Computed values

alpha-tetrathiafulvalene (C6H4S4) in P21/c, +1% biaxial strain in the (001) plane; HSE06+D3(BJ); volume: 13.6 Å³/atom; vs measured: unstrained C6H4S4 (P21/c): volume = 13.85 Å³/atom (98 K, diffraction)
LiY2Cu2 in P4/mbm, tetragonal; HISS; volume: 22.1 Å³/atom
Pd5Cu4 in I4/mmm, tetragonal, +2% biaxial strain in the (100) plane; HSE12s; volume: 14.1 Å³/atom
MgSn5O6 in P4mm, tetragonal, at 4.5 GPa; PET-MAD-S 1.6+D3(BJ) (machine-learned potential); volume: 15.3 Å³/atom
rock-salt BaS in Fm-3m, +1.6% biaxial strain in the (111) plane; PBEsol; volume: 32.4 Å³/atom; vs measured: unstrained BaS (Fm-3m): volume = 32.58 Å³/atom (diffraction)
CaAgBi in P6_3/mmc, hexagonal; SevenNet-0 (machine-learned potential) (remark: doubtful: it relaxed to a cell whose proportions differ from the given one's by over 8%); volume: 27.2 Å³/atom
Sc4GeTe3 in Cmmm, orthorhombic, Immm order with 42% unlike pairs; r2SCAN; volume: 24.6 Å³/atom
Ti2MnPt2CoAl2 in P-4m2, tetragonal; PET-OMat-S (machine-learned potential); volume: 13.9 Å³/atom
Ga4As3Bi in Amm2, orthorhombic, Amm2 order; SevenNet-0 (machine-learned potential); volume: 25.8 Å³/atom
TiZrCN in P4mm, tetragonal; r2SCAN; volume: 11.3 Å³/atom
C18H12Br4 in P-1, triclinic, at 6 GPa; r2SCAN+D3(BJ); volume: 9.8 Å³/atom
Li5NBr2 in Immm, +3% biaxial strain in the (001) plane; HSE06; volume: 17.9 Å³/atom
Au3NbTe4 in P-42m, tetragonal; SevenNet-0 (machine-learned potential); volume: 30.2 Å³/atom
AlRuNi2C in P4/mmm, tetragonal; AM05; volume: 11.1 Å³/atom
Fe2NiB in I-4, tetragonal, +1% uniaxial strain along [001]; PBEsol; volume: 9.2 Å³/atom
Sc2Fe7 in C2/m, monoclinic; PBEsol; volume: 12.8 Å³/atom
FeIn2SnO6 in R-3, rhombohedral, spins ferromagnetic; PBEsol; volume: 12.4 Å³/atom
Cd3Mg2Te5 in R3m, rhombohedral, +2.4% biaxial strain in the (0001) plane; r2SCAN; volume: 35.6 Å³/atom
Co8Pt in I4/mmm, tetragonal; r2SCAN; volume: 11.4 Å³/atom
Pd2AlPb3 in Fmm2, orthorhombic; r2SCAN; volume: 21.8 Å³/atom
Pb3Si3C8 in R3m, rhombohedral; r2SCAN; volume: 13.0 Å³/atom
LaSrO2Br in I4mm; SevenNet-l3i5+D3(BJ) (machine-learned potential); volume: 22.4 Å³/atom
Ge5Si4C in Imm2, orthorhombic; SevenNet-l3i5 (machine-learned potential); volume: 19.6 Å³/atom
In2NSb in R3m, rhombohedral; vdW-DF-cx; volume: 24.4 Å³/atom
MoAu5 in P2/m, monoclinic, +0.8% biaxial strain in the (001) plane; SevenNet-l3i5 (machine-learned potential); volume: 18.0 Å³/atom
FeIr2Ge in Fm-3m, cubic; SevenNet-0 (machine-learned potential); volume: 14.1 Å³/atom
SrCd2As2 in P-3m1, trigonal, +0.8% uniaxial strain along [0001]; TPSS; volume: 26.3 Å³/atom
TiMnTe4 in C2/m, monoclinic, at 4 GPa; rev-vdW-DF2; volume: 23.6 Å³/atom
YReCo4 in F-43m, cubic; BEEF-vdW; volume: 14.0 Å³/atom
K2AgMnBr6 in C2/m, monoclinic, no spin; r2SCAN; volume: 28.3 Å³/atom
C9H7N5 in P-1, triclinic, at 3 GPa; PET-OMAD-S+D3(BJ) (machine-learned potential); volume: 8.4 Å³/atom; vs measured: C9H7N5 (P-1) at ambient pressure: volume = 10.68 Å³/atom (293 K, diffraction)
HfZrTiSe6 in Cm, +2% uniaxial strain along [100]; HSE06+D3; volume: 24.8 Å³/atom